Crystal	Symmetry	System	measured	Method	Remark	Result
LiOsSi2O6	Fm-3m	-	-	DFT (PBEsol)	-	calculated band gap 0.0 eV
α-Zr	P63/mmc	+3% biaxial strain in the (10-10) plane	-	DFT (PBE)	without LO-TO splitting	highest optical phonon frequency at Γ 124 cm-1
LiTi₂O₄ spinel	-	+4.5% (001) biaxial strain	-	DFT (PBE)	-	crystal density 3.528 g/cm^3; average nearest-neighbor distance ⟨dNN⟩ 2.004 Å; minimum distance from O to its nearest neighbors 1.993 Å; longest center-to-vertex distance in the O coordination polyhedron 2.074 Å; strain perpendicular to the (001) plane -4.388 %
SnC	R3m, no. 160	-	-	optB86b-vdW	-	calculated lowest direct bandgap 0.661 eV
ordered Ta₀.₅Nb₀.₅C	P4/mmm, no. 123	-1.5% (110) biaxial strain	-	DFT (PBEsol)	-	volume 11 Å³ per atom
Na₃GaF₆	Fm3̄m, no. 225	-	-	GW (G₀W₀@PBEsol)	-	calculated lowest direct bandgap 9.744 eV
NiCu₂O₄	I4₁/a, no. 88	-	-	DFT (PBE)	-	lattice constant a 5.222 Å; unit-cell parameter c 10.26 Å; crystal density 5.930 g/cm^3; average nearest-neighbor distance ⟨dNN⟩ 1.875 Å
CaPbZr₂O₆	P4/mmm, no. 123	-	-	SevenNet-0+D3(BJ) (machine-learned potential)	-	lowest zone-center optical phonon frequency (negative if imaginary) -203.8 cm-1
Cr₂GeO₄F₂	Pnma, no. 62	with the lattice vectors of V₂GeO₄F₂	-	HSEsol	-	maximum local spin moment 2.424 μB
CuCo₂Ni	R3̄m, no. 166	-	-	DFT (PBEsol)	-	net magnetic moment μ 1.0 Bohr magnetons per atom
ordered Mg₀.₅Zn₀.₅O	R3m, no. 160	-1.5% (101̄0) biaxial strain	Mg0.5Zn0.5O (alloy, P63mc): band gap = 4.5 eV (film)	HSE06@PBE	-	calculated lowest direct bandgap 3.464 eV
Hf₂ZrGeSi₂N₈	C2, no. 5	uniaxial strain ε = +1% along [010]	-	HSE06@PBE	-	calculated lowest direct bandgap 3.080 eV
Al	Fm-3m	-	volume = 16.41 Å³/atom (diffraction)	WC	-	volume 16 Å³ per atom
Pb₂ScTaS₆	C2/m, no. 12	uniaxial strain ε = -0.5% along [100]	-	DFT (PBE)	-	volume 23 Å³ per atom
Ba₃ZrSn₂O₉	Cmmm, no. 65	with the lattice vectors of Ba₃ZrTi₂O₉	-	DFT (PBE)	-	average nearest-neighbor distance ⟨dNN⟩ 2.212 Å; average distance from the Sn site to its 6 nearest neighbors 2.047 Å
cubic GeSe	-	-	-	DFT (r2SCAN)	-	polycrystalline longitudinal sound velocity 4.739 km s⁻¹; speed of sound (shear waves, polycrystal) 2.932 km s⁻¹; θD from the mean sound velocity 342.6 K
theta-TaN	P-6m2	+3.6% uniaxial strain along [0001], other dimensions held	-	DFT (PBE)	without LO-TO splitting	highest optical phonon frequency at Γ 471 cm-1
NbTi₂MoS₈	P6̄m2, no. 187	-	-	DFT (r2SCAN)	-	average DOS within approximately ±0.4 eV of the Fermi level 0.333 states/eV per atom
Zn₂GeSiN₄	Pc, no. 7	+1.5% (010) biaxial strain	-	revPBE+D3(BJ)	-	average electron effective mass 0.26 m0
Cs₂MoCl₆	Fm3̄m, no. 225	-	-	DFT (LDA)	-	net magnetic moment μ 0.2 Bohr magnetons per atom
ordered Mg₀.₆Zn₀.₄O	R3̄m, no. 166	-	-	DFT (PBE)	-	average electron effective mass 0.30 m0
K₂AgInCl₆	Fm3̄m, no. 225	-	-	DFT (PBE)	-	K0 27 GPa
Ag₂PbAsI	P3m1, no. 156	-	-	MACE-MPA-0 (machine-learned potential)	without LO-TO splitting	highest optical phonon frequency at Γ 170 cm-1
V₂Nb₃Ta₂C₇	R3m, no. 160	-3% strain along [0001], no Poisson relaxation	-	DFT (r2SCAN)	-	average DOS within approximately ±0.4 eV of the Fermi level 0.386 states/eV per atom; strain energy Es 16.66 meV atom⁻¹; uniaxial stress (tension positive) -17.23 GPa
Li6O2ClBr	P4/mmm	+2.4% uniaxial strain along [001]	-	DFT (PBE)	-	volume 12 Å³ per atom
CaGdCuO₄	I4mm, no. 107	-	-	MACE-MPA-0 (machine-learned potential)	-	modulus of rigidity (Hill average) 64.77 GPa; polycrystalline Young's modulus (Hill) 170.1 GPa; elastic stiffness constant C11 244.3 GPa; elastic stiffness constant C12 62.85 GPa; elastic stiffness constant C13 130.9 GPa; elastic stiffness constant C33 244.5 GPa
In4PBi3	Amm2	+1% uniaxial strain along [010], other dimensions held	-	DFT (PBE)	-	average DOS within approximately ±0.2 eV of the Fermi level 0.442 states/eV per atom
AlGa₅N₆	P6̄m2, no. 187	-	-	GFN1-xTB (tight binding)	doubtful: it relaxed to a cell whose proportions differ from the given one's by over 8%; without LO-TO splitting	highest optical phonon frequency at Γ 574 cm-1
beta-BiI	-	+1.5% (001) biaxial strain	BiI (C2/m): band gap = 0.12 eV (at 316 K, by angle-resolved photoemission, on a single crystal)	hybrid DFT (HSE06)	-	calculated lowest direct bandgap 0.966 eV
HfTi₂Ta₃N₆	Pmm2, no. 25	uniaxial strain ε = -0.75% along [001]	-	DFT (r2SCAN)	-	average DOS within approximately ±0.4 eV of the Fermi level 0.384 states/eV per atom; strain energy Es 0.574 meV atom⁻¹; uniaxial stress (tension positive) -2.618 GPa
L12 Ni₃Pt	-	-	-	PET-OMat-S (machine-learned potential)	-	modulus of rigidity (Hill average) 89.00 GPa; polycrystalline Young's modulus (Hill) 233.5 GPa; elastic stiffness constant C11 284.3 GPa; elastic stiffness constant C12 168.1 GPa; elastic stiffness constant C44 118.5 GPa
Cu2InAlO4	C2/m	+1% biaxial strain in the (001) plane	-	DFT (PBEsol)	-	longest center-to-vertex distance in the In coordination polyhedron 2.179 Å; strain perpendicular to the (001) plane -0.863 %